Computed values

Q: What does r2SCAN+rVV10 give for Rh2CoPtAl4 (P4/mmm) (remark: doubtful: it includes the strain energy of another functional's geometry)?
A: The E_form is -0.96 eV/atom.

Q: What does MACE-MPA-0 (machine-learned potential) give for orthorhombic PtCoGeSi (Pmc2_1)?
A: The E_form is -0.49 eV/atom.

Q: What does LDA give for rhombohedral InAlO3 (R32)?
A: The E_form is -2.62 eV/atom.

Task: estimate the PBE result for hexagonal TiRuP (P-62m) (remark: doubtful: it includes the strain energy of another functional's geometry).
Answer: E_form -1.01 eV/atom

Task: estimate the LDA result for LaAsO3 (P21/m) (remark: doubtful: it includes the strain energy of another functional's geometry).
Answer: E_form -2.71 eV/atom

Q: What does r²SCAN give for Co2TiAl4 (Cm)?
A: The E_form is -0.32 eV/atom.

Task: estimate the RPBE result for orthorhombic ZrMoO6 (Pmm2) (remark: doubtful: it includes the strain energy of another functional's geometry).
Answer: E_form -1.92 eV/atom

Task: estimate the r²SCAN result for Ir2PdNiSi4 (Pm).
Answer: E_form -0.63 eV/atom

Task: estimate the SevenNet-0 (machine-learned potential) result for trigonal VW3Se4Te4 (P3m1) (remark: doubtful: it includes the strain energy of another functional's geometry).
Answer: E_form -0.40 eV/atom

Task: estimate the PBEsol result for tetragonal Cd2HgSeTe2 (I-4m2).
Answer: E_form -0.35 eV/atom

Task: estimate the SevenNet-l3i5 (machine-learned potential) result for β-NbRu.
Answer: E_form -0.18 eV/atom

Task: estimate the PBE result for rhombohedral Ba2BiTaO6 (R-3).
Answer: E_form -2.54 eV/atom

Task: estimate the PBEsol result for Ca2AsCl (P3m1).
Answer: E_form -1.65 eV/atom

Task: estimate the PBEsol result for orthorhombic Cr3Hf2ZrN6 (Amm2).
Answer: E_form -1.25 eV/atom

Task: estimate the MACE-MPA-0 (machine-learned potential) result for orthorhombic MgAl2ZrO6 (Pmma) (ordered, space group Pmma, 67% unlike pairs).
Answer: E_form -3.09 eV/atom

Q: What does LDA give for monoclinic PtAg2NiSi4 (Pm) (remark: doubtful: it includes the strain energy of another functional's geometry)?
A: The E_form is -0.13 eV/atom.

Q: What does PBE give for hexagonal ZrWN2 (P-6m2)?
A: The E_form is -0.83 eV/atom.

Q: What does PBE+U give for orthorhombic Gd4Ni13C4 (Cmmm)?
A: The E_form is -0.30 eV/atom.

Task: estimate the PBEsol result for GeSb2S4 (I-4m2).
Answer: E_form -0.21 eV/atom

Task: estimate the TPSS result for orthorhombic ScPb2NbO6 (Amm2).
Answer: E_form -2.31 eV/atom

Q: What does PBEsol give for tetragonal Pb2TiZrO6 (P4/mmm) (remark: doubtful: it includes the strain energy of another functional's geometry)?
A: The E_form is -2.45 eV/atom.

Q: What does RPBE give for tetragonal Pb2HfSnO6 (P4/mmm)?
A: The E_form is -1.80 eV/atom.

Experiment gives SrSi2 (I41/amd) a formation enthalpy of -120.9 kJ/mol, or -0.4177 eV/atom (298 K, Knudsen effusion mass spectrometry and weight loss).
Q: What does PBE give for β-SrSi2 (I41/amd)?
A: The E_form is -0.37 eV/atom.

Task: estimate the PET-OMat-S (machine-learned potential) result for Pt3N (P6322).
Answer: E_form 0.68 eV/atom

Task: estimate the PBE+D3(BJ) result for orthorhombic B4N3As (Imm2).
Answer: E_form -0.22 eV/atom

Task: estimate the PBE result for rhombohedral BiRuAl2O6 (R3) (remark: doubtful: it includes the strain energy of another functional's geometry).
Answer: E_form -1.83 eV/atom

Task: estimate the MACE-MPA-0 (machine-learned potential) result for tetragonal Ba3ZrTi2O9 (P4/mmm).
Answer: E_form -3.26 eV/atom

Q: What does r2SCAN+rVV10 give for Ge8Se7Te (C2/m) (remark: doubtful: it includes the strain energy of another functional's geometry)?
A: The E_form is -0.14 eV/atom.

Task: estimate the PBE+D3(BJ) result for GaInSb2 (F-43m) (remark: doubtful: it includes the strain energy of another functional's geometry).
Answer: E_form -0.05 eV/atom

In experiments on AlH3 (R-3c), the formation enthalpy is -2.73 kcal/mol (298 K).
Q: What does PET-OMat-S (machine-learned potential) give for AlH3 (R-3c)?
A: The E_form is -0.03 eV/atom.

Q: What does RPBE give for trigonal Mg4GeSiO8 (P3m1) (remark: doubtful: it includes the strain energy of another functional's geometry)?
A: The E_form is -2.31 eV/atom.

Q: What does optB88-vdW give for Pt6PdSi2 (P-62m) (remark: doubtful: it includes the strain energy of another functional's geometry)?
A: The E_form is -0.21 eV/atom.